First-principles data

## ScZrN (space group P-6m2, #187), biaxially strained by +0.75% in the (11-20) plane
r²SCAN results
average volume per atom: 16.1 Å³/atom

## Al$_{5}$P$_{4}$As (space group I-4, #82)
HLE16 results
orientationally averaged effective hole mass (harmonic average): 0.392 m_e

## Ba$_{2}$MgCdZn$_{2}$Se$_{6}$ (space group C2/m, #12)
r²SCAN results
wavenumber of the lowest-lying optical phonon at the Brillouin zone centre (negative if imaginary): 40.33 cm^-1
⟨ε$_{∞}$⟩: 6.020
static refractive index n(0) averaged over directions: 2.454

## Cs$_{2}$Zn$_{2}$SnTe$_{4}$ (space group C2/m, #12), using the Cs$_{2}$Cd$_{2}$SnTe$_{4}$ cell parameters
PBEsol results
wavenumber of the lowest-lying optical phonon at the Brillouin zone centre (negative if imaginary): 35.76 cm^-1

## TbNbSi (space group P4/nmm, #129)
PET-OMat-S (machine-learned potential) results
wavenumber of the lowest-lying optical phonon at the Brillouin zone centre (negative if imaginary): 93.56 cm^-1

## B20 PdAl
r²SCAN results
average volume per atom: 14.4 Å³/atom

## Al5Ge3 (space group P1)
HSE06 results
remark: doubtful: it relaxed to a cell whose proportions differ from the given one's by over 8%
average volume per atom: 20.8 Å³/atom

## Pt2CuLi (space group Pmmm)
r²SCAN results
density ρ: 14.16 g/cm3
average nearest-neighbor distance: 2.658 angstrom
a: 2.690 angstrom
b lattice parameter: 3.705 angstrom
unit-cell edge length c: 5.418 angstrom
mean distance d$_{avg}$ of the 12 nearest atoms from the Li site: 2.671 angstrom

## WPtHg (space group P4/nmm, #129), using the WPtAg cell parameters
HSE06 results
average DOS within approximately ±0.2 eV of the Fermi level: 0.386 states/eV per atom

## IrCuAl$_{2}$ (space group Cmme, #67)
r²SCAN+SOC results
average DOS within approximately ±0.2 eV of the Fermi level: 0.076 states/eV per atom

## TiSiP$_{2}$ (space group Pm, #6)
HSE06 results
average DOS within approximately ±0.2 eV of the Fermi level: 0.031 states/eV per atom

## K2In2As2O (space group C2/m)
PBEsol results
electron effective mass: 0.13 m_e

## MgYSn$_{2}$ (space group P4/mmm, #123)
PBEsol results
wavenumber of the lowest-lying optical phonon at the Brillouin zone centre (negative if imaginary): 85.81 cm^-1

## Lu$_{2}$OSeF$_{2}$ (space group R-3m, #166), +2% biaxial (11-20) strain at constant perpendicular cell length
PBEsol results
mean in-plane normal stress in the tension-positive convention: 4.872 GPa

## CaGa2SiP2N2 (space group Fmm2)
SevenNet-0 (machine-learned potential) results
shear modulus (VRH average): 26.95 GPa
Hill-averaged Young's modulus: 72.38 GPa
Γ-point frequency of the computational cell's topmost phonon branch: 706.9 cm^-1
Poisson's ratio (Hill): 0.343
longitudinal sound speed in the polycrystalline material: 5.535 km s⁻¹
transverse acoustic velocity v$_{T}$ in polycrystalline form: 2.706 km s⁻¹

## W3NbSi8 (space group P4/mmm)
PET-OMAD-S (machine-learned potential) results
average volume per atom: 13.6 Å³/atom

## Cs3AgMoWO8 (space group P3m1)
PBEsol results
remark: without LO-TO splitting
highest phonon wavenumber at q = 0 (without LO–TO splitting): 919 cm^-1

## BaO (space group P6$_{3}$/mmc, #194), wurtzite starting geometry
rigid-ion Morse (force field) results
average volume per atom: 25.9 Å³/atom

## NaAlSe$_{2}$ (space group C2/c, #15), biaxially strained by +0.8% in the (001) plane
GLLB-SC results
computed direct band gap: 5.020 eV

## alpha-NSe
r²SCAN+D3(BJ) results
a: 9.709 angstrom
b lattice parameter: 9.763 angstrom
unit-cell edge length c: 6.364 angstrom
density ρ: 4.224 g/cm3
average nearest-neighbor distance: 1.786 angstrom
cell angle beta (conventional cell): 104.2 deg
measured: a = 9.65, b = 9.73, c = 6.47 Å (on the paper's own axes), density 4.2 g/cm³ (monoclinic)

## CaZn$_{2}$S$_{2}$Te (space group P3m1, #156)
GLLB-SC results
electron effective mass: 0.21 m_e

## Hg4ZnSe2Te3 (space group Imm2)
SOGGA results
remark: without LO-TO splitting
highest phonon wavenumber at q = 0 (without LO–TO splitting): 183 cm^-1

## Zn$_{3}$Hg$_{2}$Te$_{5}$ (space group R3m, #160)
Stillinger-Weber (force field) results
average volume per atom: 30.4 Å³/atom

## La$_{2}$Ag$_{2}$SiAl (space group P3m1, #156)
PET-OMat-S (machine-learned potential) results
average volume per atom: 24.7 Å³/atom

## AlBN2 (space group P-4m2), +0.75% biaxial strain in the (110) plane
TM results
average volume per atom: 8.1 Å³/atom

## WAl$_{5}$ (space group R32, #155), uniaxially strained by +3.6% along [1-100]
EAM (force field) results
remark: doubtful: it relaxed to a cell whose proportions differ from the given one's by over 8%
wavenumber of the lowest-lying optical phonon at the Brillouin zone centre (negative if imaginary): 57.50 cm^-1

## SrCaCu$_{2}$Ga$_{2}$ (space group P-3m1, #164)
PET-OMAD-S (machine-learned potential) results
shear modulus (VRH average): 17.08 GPa
Hill-averaged Young's modulus: 45.48 GPa
elastic stiffness coefficient c$_{11}$: 92.97 GPa
elastic stiffness coefficient c$_{12}$: 52.52 GPa
elastic stiffness coefficient c$_{13}$: 40.97 GPa
elastic stiffness coefficient c$_{33}$: 36.06 GPa

## KMgBi (space group P4/nmm)
PBEsol0 results
average volume per atom: 32.7 Å³/atom

## MgPt$_{5}$As (space group P4/mmm, #123)
HSE06 results
average DOS within approximately ±0.2 eV of the Fermi level: 0.328 states/eV per atom

## HfSnO$_{4}$ (space group I4$_{1}$/amd, #141)
PBEsol results
remark: without LO-TO splitting
highest phonon wavenumber at q = 0 (without LO–TO splitting): 838 cm^-1

## Zr$_{2}$FeZn (space group P4/mmm, #123)
HSE06 results
remark: doubtful: the run may have ended in a false, metastable or unconverged electronic or spin state
wavenumber of the lowest-lying optical phonon at the Brillouin zone centre (negative if imaginary): -250.4 cm^-1

## In$_{4}$Ga$_{2}$P$_{3}$Bi$_{3}$ (space group Pmm2, #25)
optB88-vdW results
computed band gap: 0.00 eV